First-principles data

Compound; Symmetry; Functional; Enthalpy of formation [eV/atom]; expt.
HfVN; P4/nmm; r²SCAN; -1.37; -
LaPO4; I41/amd; r²SCAN; -3.26; LaPO4 (P21/c): formation enthalpy -1994 kJ/mol (powder, 298 K, oxide melt solution calorimetry)
Mn5Ge3O12; R3; r2SCAN+rVV10; -2.00; -
Cs2Ca2BrCl5; Amm2; r2SCAN+rVV10; -2.59; -
TaMoC2; P63/mmc; GGA-PBE; -0.14; -
Ca2NbO4; Cmmm; r²SCAN; -3.00; -
PaOs2Si2; I4/mmm; GGA-PBEsol; -0.70; -
Cs2Cd3Se4; Ibam; r2SCAN+rVV10; -1.05; -
RbBiF4; P4/mmm; r²SCAN; -2.74; -
Sr3Zn2Ge2; Immm; r²SCAN; -0.46; -
Sr2Fe2N3; C2/c; GGA-PBE; -0.58; -
SrPr2Sc2O7; I4/mmm; r²SCAN; -3.60; -
AlF3; R32; r²SCAN; -3.84; AlF3 (R-3c): formation enthalpy -1510.4 kJ/mol (single crystal, 298.15 K, fluorine combustion calorimetry)
Pb2CdWO6; R3; r²SCAN; -1.74; -
LiTi2S4; P-3m1; r²SCAN; -1.58; -
Na2HgS2; I4/mmm; r²SCAN; -0.89; -
Fe2CrO6; C2; r2SCAN+U; -1.52; -
K2NiF4-type Ba2RuO4; I4/mmm; r²SCAN; -2.30; -
Zn2TeCl2; P212121; r2SCAN+D4; -1.04; -
Ba2TiOF6; Cc; HSE; -3.84; -
Rh3Sn; I4/mmm; r²SCAN; -0.29; -
ZrNi2Zn; Fm-3m; r²SCAN; -0.39; -
IrBi2; P21/c; r²SCAN; -0.06; -
K4HfSe4; P-43m; HSE; -1.19; -